{"compound": "beta-quartz SiO2", "system": "under biaxial strain of -0.8% in the (0001) plane", "method": "PET-MAD-S 1.6 (machine-learned potential)", "remark": "without LO-TO splitting", "highest-frequency Γ mode without LO–TO splitting [cm^-1]": 1161, "experimental value": "unstrained SiO2 (P42/mnm): highest zone-centre phonon = 966.2 cm⁻¹ (Raman)"}
{"compound": "trigonal Zn2SeTe", "space_group": "No. 156", "system": "under biaxial strain of -0.5% in the (11-20) plane", "method": "PET-MAD-S 1.6 (machine-learned potential)", "remark": "without LO-TO splitting", "highest-frequency Γ mode without LO–TO splitting [cm^-1]": 209}
{"compound": "GaS", "system": "isolated sheet, +3.6% in-plane biaxial strain", "method": "PBE", "remark": "without LO-TO splitting", "highest-frequency Γ mode without LO–TO splitting [cm^-1]": 332}
{"compound": "tetragonal KNaGa2Te4", "space_group": "No. 97", "method": "MACE-MPA-0 (machine-learned potential)", "remark": "without LO-TO splitting", "highest-frequency Γ mode without LO–TO splitting [cm^-1]": 207}
{"compound": "α-Ti", "system": "-2.4% (0001) biaxial strain, out-of-plane dimension fixed", "method": "GFN1-xTB (tight binding)", "remark": "without LO-TO splitting", "highest-frequency Γ mode without LO–TO splitting [cm^-1]": 318}
{"compound": "rhombohedral InGaZnO4", "space_group": "No. 160", "method": "PBE", "remark": "without LO-TO splitting", "highest-frequency Γ mode without LO–TO splitting [cm^-1]": 601}
{"compound": "MnBr2", "system": "isolated sheet, +1.5% in-plane biaxial strain", "method": "MACE-MPA-0 (machine-learned potential)", "remark": "without LO-TO splitting", "highest-frequency Γ mode without LO–TO splitting [cm^-1]": 208}
{"compound": "monoclinic Sc4Se3Te3", "space_group": "No. 10", "method": "PET-OMAD-S+D3(BJ) (machine-learned potential)", "remark": "without LO-TO splitting", "highest-frequency Γ mode without LO–TO splitting [cm^-1]": 297}
{"compound": "Al4Te2SeS", "space_group": "P3m1", "method": "PBE+D3(BJ)", "remark": "without LO-TO splitting", "highest-frequency Γ mode without LO–TO splitting [cm^-1]": 452}
{"compound": "InAl2N3", "space_group": "P3m1", "system": "-4.5% biaxial strain in the (0001) plane", "method": "PBEsol", "remark": "without LO-TO splitting", "highest-frequency Γ mode without LO–TO splitting [cm^-1]": 829}
{"compound": "trigonal BaCd2P2", "space_group": "No. 164", "system": "under biaxial strain of -1.6% in the (0001) plane", "method": "PBE", "remark": "without LO-TO splitting", "highest-frequency Γ mode without LO–TO splitting [cm^-1]": 248, "experimental value": "unstrained BaCd2P2 (P-3m1): highest zone-centre phonon = 262 cm⁻¹ (powder, Raman)"}
{"compound": "Ti2MoCN2", "space_group": "Imm2", "method": "PET-OMAD-S (machine-learned potential)", "remark": "without LO-TO splitting", "highest-frequency Γ mode without LO–TO splitting [cm^-1]": 708}
{"compound": "monoclinic Li2VO3", "space_group": "No. 9", "method": "PBE", "remark": "without LO-TO splitting", "highest-frequency Γ mode without LO–TO splitting [cm^-1]": 596}
{"compound": "tetragonal CsGeFI2", "space_group": "No. 123", "method": "PBEsol", "remark": "without LO-TO splitting", "highest-frequency Γ mode without LO–TO splitting [cm^-1]": 132}
{"compound": "rhombohedral Al2AsSb", "space_group": "No. 160", "method": "PBE", "remark": "without LO-TO splitting", "highest-frequency Γ mode without LO–TO splitting [cm^-1]": 349}
{"compound": "cubic Pb4TeSe3", "space_group": "No. 221", "system": "-2.4% uniaxial strain parallel to [111]", "method": "PBE", "remark": "without LO-TO splitting", "highest-frequency Γ mode without LO–TO splitting [cm^-1]": 100}
{"compound": "TaSi4CGe4", "space_group": "R3m", "method": "PET-MAD-S 1.6 (machine-learned potential)", "remark": "without LO-TO splitting", "highest-frequency Γ mode without LO–TO splitting [cm^-1]": 734}
{"compound": "cubic PbHfO3", "space_group": "No. 221", "system": "constrained to the PbTiO3 lattice", "method": "RPBE", "remark": "without LO-TO splitting", "highest-frequency Γ mode without LO–TO splitting [cm^-1]": 722}
{"compound": "CdHgTe2", "space_group": "P-4m2", "system": "at 3 GPa", "method": "Stillinger-Weber (force field)", "remark": "without LO-TO splitting", "highest-frequency Γ mode without LO–TO splitting [cm^-1]": 205}
{"compound": "tetragonal MnWAl2", "space_group": "No. 123", "method": "PET-OMat-S (machine-learned potential)", "remark": "without LO-TO splitting", "highest-frequency Γ mode without LO–TO splitting [cm^-1]": 353}
{"compound": "InS", "system": "isolated sheet, in-plane uniaxial ε = +1.5%, ⊥ shortest lattice translation", "method": "PET-OMAD-S (machine-learned potential)", "remark": "without LO-TO splitting", "highest-frequency Γ mode without LO–TO splitting [cm^-1]": 285}
{"compound": "HfZrP2I2", "system": "isolated sheet", "method": "LDA", "remark": "without LO-TO splitting", "highest-frequency Γ mode without LO–TO splitting [cm^-1]": 343}
{"compound": "InAlSb2", "space_group": "P-4m2", "system": "+0.8% uniaxial strain along [001]", "method": "PBEsol", "remark": "without LO-TO splitting", "highest-frequency Γ mode without LO–TO splitting [cm^-1]": 309}
{"compound": "tetragonal ScInN2", "space_group": "No. 123", "system": "[100]–[001] shear strain: +1.12%", "method": "MACE-MPA-0 (machine-learned potential)", "remark": "without LO-TO splitting", "highest-frequency Γ mode without LO–TO splitting [cm^-1]": 466}